YAgSe2 [No. 164]; PBEsol; calculated min. direct gap 1.197 eV
FeCo7 [No. 187]; r2SCAN; average volume per atom 10.8 A^3/atom
Si2CGe(010) slab [No. 8], 8.3 Å thin film; PBEsol; calculated min. direct gap 0.552 eV
InPd4Sb3 [Imm2]; PET-MAD-S 1.6 (machine-learned potential); formation energy from the elements -0.47 eV atom⁻¹
Rb2CaZn2Se4 [No. 12]; HSE06; calculated min. direct gap 2.774 eV
CdGeBr4 [No. 12]; N12 (remark: doubtful); average ε∞ 4.817; polarization-averaged long-wavelength refractive index 2.195
CoNi3Al4 [No. 123], Fe-on-Co substitution, on 1 of 8 sublattice sites; r2SCAN+rVV10; substitution energy 0.71 eV
Ba3Mg4La [No. 123]; PBEsol; lowest q = 0 optical phonon frequency ν_opt (minus sign if imaginary) 43.39 cm⁻¹
VPd3Cu2 [No. 123]; PBEsol; lowest q = 0 optical phonon frequency ν_opt (minus sign if imaginary) 88.17 cm⁻¹
MoReS3Se [Pmm2], Ga substituting for Re (next to 4 S and 2 Se), 1 in 4; r2SCAN+D3(BJ); lattice parameter along the a axis 3.311 angstrom; unit-cell edge length b 12.22 angstrom; c-axis lattice parameter 5.549 angstrom; mean dopant-site bond length (CN = 6) 2.469 angstrom; relative change in volume per atom 2.329 %
RuTlF6(11-20) slab [No. 166], 15.5 Å thin film; SCAN+rVV10; IP 8.50 eV
Mo3InS3 [No. 176], neutral Mo antisite on the In site, supercell of 28 atoms; r2SCAN; mean outward displacement of first-shell atoms from the defect site -0.007 angstrom; largest atomic shift in the host crystal 0.785 angstrom
CaI2 [No. 166], isolated sheet, 4L; HSE06+D3; average distance from each atom to its closest neighbor 3.145 angstrom; thickness d from the bottommost to the topmost atom 25.21 angstrom; mean interlayer d-spacing 7.229 angstrom
Hf4SeS [No. 187], P-on-S substitution, on 1 of 4 sublattice sites; MS-PBEl; D(E) averaged from about 0.4 eV below to about 0.4 eV above EF 0.344 states/eV per atom
Ni3Te2Se4 [C2/m]; SOGGA; D(E) averaged from about 0.2 eV below to about 0.2 eV above EF 0.562 states/eV per atom
MgZn2O3(11-20) slab [No. 164], 7.5 Å thin film; r2SCAN; CBM depth below vacuum 3.97 eV
Mg2Ta2Ir3 [No. 166], neutral Ir vacancy (11-fold site), supercell of 28 atoms; LDA; D(E) averaged from about 0.4 eV below to about 0.4 eV above EF 0.479 states/eV per atom
NbPtS3Se [No. 6], neutral Pt vacancy, 24-atom cell, μi = μi(pure element); rev-vdW-DF2; formation enthalpy 1.01 eV
Zr4CuGa(101) slab [No. 124], 8.1 Å thin film; HSE06; work function φ 3.47 eV
Ag2CdGeSeTe3(010) slab [No. 8], 13.3 Å thin film; r2SCAN; γ_surf 0.37 J m⁻²
Y3NiAl3 [No. 2]; r2SCAN; lattice parameter along the a axis 3.909 angstrom; unit-cell edge length b 5.954 angstrom; c-axis lattice parameter 14.39 angstrom
Ag3I2ClBr6 [No. 12]; r2SCAN; formation energy from the elements -0.37 eV atom⁻¹
ZrFeCo4 [No. 216], Al-on-Fe substitution, on 1 of 4 sublattice sites; PBEsol; D(E) averaged from about 0.4 eV below to about 0.4 eV above EF 1.259 states/eV per atom; spin polarization near EF -56.80 %; total spin moment per cell 24.98 μB; largest atomic spin magnetic moment 2.781 μB
AgCu2(11-20) slab [No. 164], 6.7 Å thin film; rev-vdW-DF2 (remark: doubtful); work function φ 4.53 eV
TiAgAl2(100) slab [No. 119], 5.8 Å thin film; HSE06; calculated VBM–CBM gap 0.00 eV
NbW3S6Se2 [No. 156], neutral W vacancy (site 3 of 3), 48-atom cell, μi = μi(pure element); optB88-vdW (remark: doubtful: it includes the strain energy of another functional's geometry); formation enthalpy 4.87 eV
Hf2Ge [I4/mcm], Nb substituting for Hf, 1 in 16; MS-B86bl; D(E) averaged from about 0.4 eV below to about 0.4 eV above EF 0.421 states/eV per atom
ZrMoS2Te2 [No. 156], In-on-Mo substitution, on 1 of 4 sublattice sites; HSEsol; D(E) averaged from about 0.4 eV below to about 0.4 eV above EF 0.353 states/eV per atom
RhCu [No. 129], neutral Cu antisite on the Rh site, supercell of 32 atoms; HSE12s; D(E) averaged from about 0.4 eV below to about 0.4 eV above EF 0.549 states/eV per atom
ZnP2 [Pna21], (100) surface, 13.8 Å film; HISS; calculated VBM–CBM gap 2.47 eV [experiment: bulk ZnP2 (P41212): band gap 2.14 eV (300 K, indirect absorption edge)]
FeIr2Rh [No. 119]; PBEsol; D(E) averaged from about 0.2 eV below to about 0.2 eV above EF 1.024 states/eV per atom; Fermi velocity averaged over the Fermi surface 3.556 10⁵ m/s; spin polarization near EF 6.07 %; largest atomic spin magnetic moment 2.671 μB
Ti2Sn3Se10 [No. 2], Bi-on-Se substitution (site 2 of 5), on 1 of 20 sublattice sites; rVV10; D(E) averaged from about 0.4 eV below to about 0.4 eV above EF 0.300 states/eV per atom